formula	space group	theory	atomic volume [Å³ per atom]	experiment
Mg4NiMn2FeO8	I4/mmm	r2SCAN+U	9.9	-
ordered Cu3Se1.5S0.5	Cmm2	r²SCAN	16.8	-
MgHgIn4Se8	P-4	r2SCAN+rVV10	28.4	-
Pt5Cd3	Pmmm	r²SCAN	16.5	-
CaAl	Cmcm	r²SCAN	27.4	-
Pd2GaSi	P21/m	r²SCAN	15.1	-
SrBe4SnO7	P63mc	r2SCAN+rVV10	9.1	-
Na5Nd4Au(BO3)6	Cm	r²SCAN	12.2	-
Na5Mg10In4GaTe20	Pmn21	r2SCAN+rVV10	35.2	-
CoPt7	Fm-3m	r²SCAN	14.9	-
Mn2CoGa	Imm2	r²SCAN	13.1	-
CsNb8Si2Te8	P4/m	r2SCAN+rVV10	27.1	-
UMo26	Im-3m	r²SCAN	15.8	-
orthorhombic ZnTa2O6	-	r2SCANh	11.2	volume = 11.32 Å³/atom (diffraction)
Ni11CuB12	Cm	r²SCAN	8.0	-
CsRbSn2I6	Pmc21	r²SCAN	46.8	-
MgTaZn6	Fm-3m	r²SCAN	15.1	-
AuHg2	P63/mmc	r2SCAN+rVV10	21.0	-
CsTa14Si14N35	P-3	r²SCAN	13.0	-
Ag47SbS24	Amm2	r2SCANh	20.9	-
MoRe2B	Cmcm	PBEsol	12.4	-
Pt4Cu	I4/m	r²SCAN	14.6	-
Na16Ce9O25(O2)	Cm	r²SCAN	14.4	-
Ba3Ta5ReO9(PO4)6	P1	r²SCAN	13.8	-